crystal	space group	case	theory	remark	result	measured
trigonal Cs$_{2}$Sb$_{2}$Fe$_{2}$O$_{7}$	P$\bar{3}$m1	-	r²SCAN	-	largest on-site spin moment 3.940 μB	-
K2AgFeF6	Fm-3m	-	GGA-PBEsol	-	largest on-site spin moment 4.091 μB	-
rhombohedral BaNi$_{2}$P$_{2}$O$_{8}$	R$\bar{3}$	(10$\bar{1}$0) biaxial strain, ε = +1%	GGA-PBEsol	-	largest on-site spin moment 1.560 μB; E$_{strained}$ − E$_{unstrained}$ 0.797 meV atom⁻¹; average of the two in-plane principal stresses (tension taken as positive) 1.430 GPa	unstrained BaNi2P2O8 (R-3): ordered moment 2 μB (for Ni, 4.2 K, neutron diffraction)
rhombohedral Rb$_{4}$CoNi$_{3}$F$_{12}$	R$\bar{3}$m	-	r²SCAN	-	largest on-site spin moment 2.730 μB	-
chromium vanadate-III	-	-	LDA	-	largest on-site spin moment 2.532 μB	ordered moment 2.1 μB (for Cr, 4.2 K)
rhombohedral LiCo$_{2}$OF$_{3}$	R3m	-	r²SCAN	-	largest on-site spin moment 2.670 μB	-
monoclinic NaVS$_{2}$	C2/m	(001) biaxial strain, ε = +4.5%	GGA-PBE	-	largest on-site spin moment 1.851 μB	-
rhombohedral GdZnPO	R$\bar{3}$m	-	GGA-PBE	-	largest on-site spin moment 6.876 μB	-
Sr2TiRuO6	I4/m	-	HSE	-	largest on-site spin moment 1.488 μB	-
rhombohedral GdYPt$_{2}$Bi$_{2}$	R3m	-	HSE	-	largest on-site spin moment 6.909 μB	-
hexagonal Rb$_{3}$MnNi$_{2}$F$_{9}$	P6$_{3}$/mmc	-	r²SCAN	-	largest on-site spin moment 4.570 μB	-
CrOCl	-	sheet, +0.8% biaxial strain in its plane	LDA (VWN)	-	largest on-site spin moment 2.603 μB	-
hexagonal gadolinia	P$\bar{3}$m1	-	GGA-PBE	-	largest on-site spin moment 6.884 μB	-
KNaNiF4	Fmm2	-1.5% biaxial strain in the (001) plane, other dimensions held	r²SCAN	-	largest on-site spin moment 1.695 μB; E$_{strained}$ − E$_{unstrained}$ 3.897 meV atom⁻¹; average of the two in-plane principal stresses (tension taken as positive) -2.553 GPa	-
Ta7Co3B8	P6/mmm	-	GGA-PBE	-	largest on-site spin moment 0.520 μB	-
monoclinic Sr$_{4}$CaMn$_{5}$O$_{15}$	P2/m	-	PBE+U	-	largest on-site spin moment 3.200 μB	-
VWO5	Pmn21	-	r²SCAN	-	largest on-site spin moment 0.932 μB	-
tetragonal CdMnTe$_{2}$	I$\bar{4}$2d	-	GGA-PBEsol	not the ground state	largest on-site spin moment 4.230 μB; total energy with respect to the R3m structure -9.40 meV atom⁻¹	-
MgMnOS	Cm	+3.6% uniaxial strain along [100]	GGA-PBEsol	-	largest on-site spin moment 4.033 μB	-
cubic Cd$_{2}$MnSiO$_{6}$	Fm$\bar{3}$m	-	GGA-PBEsol	not the ground state	largest on-site spin moment 2.252 μB	-
Ba2LaRuO6	R-3	at 5 GPa	GGA-PBE	-	largest on-site spin moment 1.981 μB	Ba2LaRuO6 (P-1) at ambient pressure: ordered moment 1.96 μB (powder, for Ru, neutron diffraction)
hexagonal Zr$_{9}$V$_{4}$Co	P6$_{3}$/mmc	-	GGA-PBE	-	largest on-site spin moment 0.000 μB	-
rhombohedral CoZn$_{2}$WO$_{6}$	R3	-	PBE+U	-	largest on-site spin moment 2.730 μB	-
monoclinic BiMn$_{5}$Ni$_{2}$O$_{12}$	Cm	-	r²SCAN	-	largest on-site spin moment 3.830 μB	-
rhombohedral FeF3	R-3c	-	LDA	doubtful: it relaxed to a cell whose proportions differ from the given one's by over 8%	largest on-site spin moment 4.111 μB	ordered moment 4.45 μB (rhombohedral, for Fe, neutron diffraction)
Pb3MnNb2O9	Cm	-	r²SCAN	-	largest on-site spin moment 4.510 μB	-
monoclinic Na$_{4}$RuIrO$_{6}$	C2	at 2 gigapascals	PBE0@PBE	-	largest on-site spin moment 1.512 μB	-
orthorhombic V$_{3}$PtB$_{3}$	Cmcm	-	GGA-PBE	-	largest on-site spin moment 0.000 μB	-
tetragonal Ca$_{3}$V$_{2}$O$_{5}$F$_{2}$	I4/mmm	-	PBE+U	-	largest on-site spin moment 1.810 μB	-
rhombohedral EuCu$_{3}$Si$_{7}$	R$\bar{3}$c	-	PBE+U	-	largest on-site spin moment 6.680 μB	-
hexagonal FeI$_{3}$O$_{9}$	P6$_{3}$	[0001] axis strained uniaxially by +0.8%	GGA-PBE	not the ground state; doubtful	largest on-site spin moment 3.972 μB; E$_{strained}$ − E$_{unstrained}$ -0.014 meV atom⁻¹	unstrained FeI3O9 (P63): ordered moment 4.08 μB (for Fe, 1.6 K, neutron powder diffraction)
monoclinic Co$_{2}$SiWO$_{7}$	Cm	-	B3LYP	-	largest on-site spin moment 2.689 μB	-